TeSe [I4/mmm, No. 139] was studied in BLYP, where its DOS within ~0.4 eV of EF equals 0.576 states/eV per atom.

ZrRu₃B₂ [P6/mmm, No. 191] was studied in PBE, where its DOS within ~0.2 eV of EF equals 0.835 states/eV per atom.

Within PBE, AgBi₃ [Pm3̄m, No. 221] is found to have an atomic volume of 28.9 Å³/atom.

cubic TaC (+3% uniaxial deformation along [001]) was studied in PET-MAD-S 1.6 (machine-learned potential) (remark: without LO-TO splitting), where its ω_max(Γ) equals 525 1/cm.

Within PET-OMat-S (machine-learned potential), defect chalcopyrite ZnAl₂Se₄ (-3% strain along the [001] axis, no transverse cell relaxation) is found to have a lowest zone-centre optic mode frequency (negative when imaginary) of 79.97 1/cm.

Experimentally, unstrained SiO2 (P3221) has a highest zone-centre phonon of 1157 cm⁻¹ (1.5 K, infrared reflectivity fit). quartz (SiO₂) [P3₂21, No. 154] (+3% biaxial strain parallel to (0001), zero out-of-plane strain) was studied in r²SCAN+D3(BJ)-ATM (remark: without LO-TO splitting), where its ω_max(Γ) equals 1168 1/cm.

hcp Cu (at 9 GPa) was studied in PBEsol (remark: without LO-TO splitting), where its ω_max(Γ) equals 292 1/cm.

Within r²SCAN+rVV10, PbZnSeTe [P3m1] (on the lattice of PbCdSeTe) is found to have a hole conductivity effective mass (directional harmonic mean) of 0.512 m₀.

BiSbSTe2 [Pm] was studied in B3LYP, where its theoretical minimum direct energy gap equals 1.104 eV.

Within PBE, TaNbCo₆Al₄ [Pmm2, No. 25] is found to have an atomic volume of 12.8 Å³/atom.

Within r²SCAN+rVV10, Mg₄HfZrO₈ [C2/m, No. 12] is found to have an atomic volume of 11.7 Å³/atom.

In₇P₅As₂ [Imm2, No. 44] (Imm2 ordering, 48% unlike pairs) was studied in GFN1-xTB (tight binding), where its atomic volume equals 27.0 Å³/atom.